Q: What does r2SCAN+rVV10 give for KLiCdTe2 [I-4m2]?
A: The formation energy from the elements is -1.0 eV per atom.

Q: What does r2SCAN+rVV10 give for orthorhombic platinum monogermanide?
A: The formation energy from the elements is -0.5 eV per atom.
As measured, it has a formation enthalpy of -90.79 kJ/mol (direct synthesis calorimetry).

Task: estimate the HSE06 hybrid DFT result for MgV4O10 [P-1].
Answer: formation energy from the elements -2.5 eV per atom

Task: estimate the r2SCAN meta-GGA result for YCo3B2 [P6/mmm].
Answer: formation energy from the elements -0.4 eV per atom

Q: What does optB86b-vdW give for Sr2PtCu [R3m]?
A: The formation energy from the elements is -0.5 eV per atom.

Q: What does r2SCAN meta-GGA give for Mg3ZnS4 [P-43m]?
A: The formation energy from the elements is -1.5 eV per atom.

Task: estimate the r2SCAN+rVV10 result for Sc3SbTe2 [R-3m].
Answer: formation energy from the elements -1.3 eV per atom

Q: What does r2SCAN meta-GGA give for Zn2GeO4 [Pnma]?
A: The formation energy from the elements is -1.7 eV per atom.

Task: estimate the r2SCAN meta-GGA result for CaZn2Sb2 [P-3m1].
Answer: formation energy from the elements -0.6 eV per atom

Q: What does rev-vdW-DF2 give for PtSbTe [P3m1]?
A: The formation energy from the elements is -0.4 eV per atom.

Task: estimate the r2SCAN+U result for thortveitite-type manganese(II) pyrovanadate.
Answer: formation energy from the elements -2.3 eV per atom

Task: estimate the r2SCAN meta-GGA result for rutile vanadium(IV) oxide [P4_2/mnm] (no spin).
Answer: formation energy from the elements -2.6 eV per atom
When VO2 (tetragonal, P42/mnm) is measured, the formation enthalpy is -713 kJ/mol.

Task: estimate the r2SCAN meta-GGA result for ZnIn2Se4 (zinc indium selenide) [I-4].
Answer: formation energy from the elements -0.8 eV per atom

Task: estimate the HSE06 hybrid DFT result for BaGa2O4 (barium gallate) [P6_3].
Answer: formation energy from the elements -2.3 eV per atom

Task: estimate the r2SCAN meta-GGA result for YOsSi [Pnma].
Answer: formation energy from the elements -0.7 eV per atom

Q: What does r2SCAN meta-GGA give for NiMnFeS4 [Imma]?
A: The formation energy from the elements is -0.7 eV per atom.

Task: estimate the r2SCAN meta-GGA result for Zr2Be2Tl [P4/mbm].
Answer: formation energy from the elements -0.2 eV per atom

Task: estimate the r2SCAN+rVV10 result for MgIn2Te4 (magnesium indium telluride) [I-4].
Answer: formation energy from the elements -0.6 eV per atom

Q: What does r2SCAN+rVV10 give for CsSbS2 [P21/c]?
A: The formation energy from the elements is -0.9 eV per atom.

Task: estimate the r2SCAN+rVV10 result for Cu2ZnGeTe2S2 [P1].
Answer: formation energy from the elements -0.4 eV per atom

Task: estimate the HSE06 hybrid DFT result for magnesium aluminum oxide spinel [Fd-3m].
Answer: formation energy from the elements -3.1 eV per atom
Experiment gives it a formation enthalpy of -2299.1 kJ/mol (298.15 K, oxide melt solution calorimetry).

Q: What does r2SCAN meta-GGA give for VIr5 [P4/mmm]?
A: The formation energy from the elements is -0.3 eV per atom.

Q: What does r2SCAN+rVV10 give for BiCuP2Se6 [P-31c]?
A: The formation energy from the elements is -0.2 eV per atom.

Q: What does r2SCAN meta-GGA give for Mg2WO5 [Cmcm]?
A: The formation energy from the elements is -2.7 eV per atom.